DFT results

| crystal | symmetry | system | theory | remark | static permittivity | observed |
|---|---|---|---|---|---|---|
| PbTi2SnO6 | R3m, no. 160 | - | r²SCAN | - | 97.9 | - |
| CsZnInBr2Cl4 | C2, no. 5 | - | PBEsol | - | 7.6 | - |
| K2PbSTe | P21/m, no. 11 | +2.4% shear strain between [100] and [010] | r²SCAN | - | 9.3 | - |
| AuNO3 | R-3c | - | PBEsol | doubtful | 19.7 | - |
| MgS | P42/mnm, no. 136 | - | r2SCAN+D3(BJ) | - | 6.0 | MgS (rock salt, Fm-3m): static permittivity 11 |
| FrLiHgS2 | I-4m2, no. 119 | - | PBEsol | doubtful | 13.8 | - |
| AgGaSnO4 | I-4 | on the lattice of AgScSnO4 | r²SCAN | - | 9.0 | - |
| BaSrMo2O8 | I-4m2, no. 119 | - | PBEsol | - | 7.7 | BaSrMo2O8 (alloy, I41/a): static permittivity 10.58 (95% dense, 295 K, dielectric measurement at 5 MHz) |
| ReO3-type ScF3 | - | - | PBEsol | - | 8.2 | - |
| RbKAuAs | P21/m, no. 11 | -0.75% biaxial strain in the (010) plane | PBEsol | doubtful | 12.7 | - |
| LiZrPdGa | I-4m2 | - | r2SCAN+D3(BJ)-ATM | doubtful | 25.8 | - |
| Mg4ZnS5 | R3m, no. 160 | - | r²SCAN | - | 6.8 | - |
| Sr2AuO2I | R-3m | - | r2SCAN+D3(BJ) | - | 8.1 | - |
| BaB2SiS6 | P1, no. 1 | - | r²SCAN | - | 10.0 | - |
| HfTi3Si2C6 | P3m1 | +0.75% biaxial strain in the (0001) plane | r²SCAN | doubtful | 21.1 | - |
| CaPdSb2O6 | R3, no. 146 | - | PBEsol | doubtful | 16.6 | - |
| MgTiF6 | Fm-3m | - | PBEsol | - | 6.2 | - |
| CuZn2AlTe4 | I-42m, no. 121 | - | r²SCAN | - | 10.4 | - |
| MgAgCl3 | R-3, no. 148 | - | LDA | - | 8.3 | - |
| Ca3GeO5 | P-43m, no. 215 | - | LDA | - | 11.0 | - |
| rhombohedral KNbO3 | R3m | - | r²SCAN | - | 33.8 | KNbO3 (Amm2): static permittivity 1000 (component relevant to r42) |
| Na2In3Br2Cl3 | Cm, no. 8 | - | PBEsol | - | 20.6 | - |
| Y2Se3 | C2/m | - | r²SCAN | - | 15.7 | - |
| Sc2ZnGeN4 | I-4, no. 82 | +2.4% biaxial strain in the (110) plane | PBEsol | - | 12.7 | - |